Simulation summary

Calculations on a free-standing 2D crystal of GaSe (two monolayers stacked with a 180° twist, selenium above gallium) with vdW-DF-cx yield an interlayer binding energy Eb of the two sheets of 0.280 J/m^2.

Calculations on half-Heusler NiTiSi with PET-OMat-S (machine-learned potential) yield a bulk modulus B0 of 139 GPa.

With PBEsol, we obtain for Ag2SrEuAs2 in P-3m1, trigonal an a-axis length of 4.474 Å, a c-axis lattice parameter of 8.048 Å, a theoretical density of 7.202 g/cc, a mean distance to the closest neighbouring atom of 2.813 Å and an Ag–neighbour distance averaged over the 3 closest atoms of 2.583 Å.

With SevenNet-0 (machine-learned potential), we obtain for AlScBi2O6 in R3, rhombohedral (m/n superlattice, m = 2, n = 2) an E_form of -2.25 eV atom⁻¹.

With LDA, we obtain for a sheet of AsSbSe2Te a calculated band gap of 0.76 eV.

Calculations on a free-standing 2D crystal of AlInO3 (bilayer, parallel stacking, O over O) with PBE+D3(BJ) yield an a-axis length of 3.119 Å, a mean distance to the closest neighbouring atom of 1.980 Å, a vertical distance between the top and bottom atoms of 12.77 Å and a vertical separation of the two layer centers of 7.939 Å.

With PBE, we obtain for a sheet of ZrS2 (two layers, parallel, S over a deeper S) a conduction band minimum below the vacuum level of 5.45 eV.

Calculations on stannite-type SnMnCu2Se4 with RPBE yield a DOS within ~0.4 eV of EF of 0.226 states/eV per atom, a spin polarisation in the vicinity of the Fermi level of 11.23 % and a maximum atom-resolved spin moment of 4.058 μB.

Calculations on ordered AlAs0.5P0.5 in P-4m2, tetragonal (m/n superlattice, m = 4, n = 4) with PBEsol yield a volume per atom of 21.7 Å³/atom.

With vdW-DF2, we obtain for Sb2TaNbC4 in P3m1, trigonal (m/n superlattice, m = 1, n = 1) a calculated band gap of 0.00 eV.

Calculations on Ru2Cu2NbTaTi2 in Pmmm, orthorhombic (m/n superlattice, m = 1, n = 1) with rSCAN yield a DOS within ~0.4 eV of EF of 0.682 states/eV per atom.

Calculations on ReScCaSrO6 in F-43m, cubic (m/n superlattice, m = 1, n = 1) with AM05 (remark: doubtful) yield a maximum atom-resolved spin moment of 0.000 μB.

Calculations on a free-standing 2D crystal of GeBiSbSe4 (two monolayers stacked with a 180° twist, selenium above bismuth) with rSCAN (remark: doubtful) yield a WF of 4.86 eV.

With GLLB-SC, we obtain for cubic perovskite TiBaO3 (remark: doubtful) a mh* (harmonic average over directions) of 1.358 m_0.

With PET-MAD-S 1.6 (machine-learned potential), we obtain for AgAl in Pbcm, orthorhombic (m/n superlattice, m = 2, n = 2) a volume per atom of 16.4 Å³/atom. In experiments on AgAl (R-3m), the volume is 17.18 Å³/atom (diffraction).

Calculations on HfZrS2TeSe in P3m1 (4 + 4 superlattice) with PBE+D3(BJ) yield an E_form of -1.39 eV atom⁻¹.

With PBEsol, we obtain for MnCoPt3Ni3 in Pmm2 (1 + 1 superlattice) a Co–neighbour distance averaged over the 12 closest atoms of 2.594 Å.

With PET-OMAD-S (machine-learned potential), we obtain for Sn2RbCsBr6 in P4/mmm, tetragonal (m/n superlattice, m = 1, n = 1) a bulk modulus B0 of 21 GPa.

With PBEsol, we obtain for PdPtAu2 in P-6m2 (1 + 1 superlattice) a bulk modulus B0 of 208 GPa.

Calculations on rock-salt CaTe in Fm-3m with PBEsol yield an electron effective mass of 0.34 m_0.

With PBE+D3(BJ), we obtain for a free-standing 2D crystal of PtSSe an a-axis length of 3.619 Å, a mean distance to the closest neighbouring atom of 2.442 Å and a vertical distance between the top and bottom atoms of 2.573 Å.

Calculations on PtNiSi2 in Pmc21 with PBE yield a volume per atom of 13.8 Å³/atom.

With PBE, we obtain for a free-standing 2D crystal of GaInSeTe (two monolayers stacked with a 180° twist, tellurium above selenium) a calculated band gap of 1.16 eV.

With HSE06@PBE, we obtain for LiNbO3-type TaLiO3 a calculated band gap of 5.66 eV. In the lab, TaLiO3 (R3c) shows a band gap of 4.8 eV.